Experimentally, TiRu (Pm-3m) has a volume of 14.47 Å³/atom (diffraction). GGA-PBE predicts that B2 TiRu (Pm-3m, No. 221) has an atomic volume of 14.6 Å^3/atom.

Experimentally, SiBr4 (P21/c) has a volume of 33.91 Å³/atom (147 K, diffraction). rev-vdW-DF2 predicts that tetrabromosilane (P-43m, No. 215) has an atomic volume of 35.3 Å^3/atom.

GFN1-xTB (tight binding) predicts that SiGe (Cm, No. 8) has an atomic volume of 23.1 Å^3/atom.

WC gives Zr₂RuNb₂N₅ (R3m, No. 160) an atomic volume of 10.9 Å^3/atom.

SevenNet-0 (machine-learned potential) predicts that W2Mo2Ge3Si5 (Pm) has an atomic volume of 14.3 Å^3/atom.

Stillinger-Weber (force field) gives Cd3S2Se (P3m1) (-1.5% biaxial strain in the (0001) plane) an atomic volume of 25.2 Å^3/atom.

TPSS gives Hf₄Co₇Ge₆ (Im-3m, No. 229) an atomic volume of 13.8 Å^3/atom.

PET-OMat-S (machine-learned potential) predicts that Mg₃AsH₃ (Pm-3m, No. 221) has an atomic volume of 17.2 Å^3/atom.

GGA-PBE predicts that CsRbGe2Br6 (P4/mmm) has an atomic volume of 35.1 Å^3/atom.

vdW-DF2 predicts that HgZnSSe (P3m1, No. 156) has an atomic volume of 27.7 Å^3/atom.

Experiment gives Cu (Fm-3m) at ambient pressure a volume of 11.81 Å³/atom (diffraction). EAM (force field) gives hcp copper (at p = 9 GPa) an atomic volume of 11.4 Å^3/atom.

GGA-PBE gives In₂PAs (R3m, No. 160) an atomic volume of 28.0 Å^3/atom.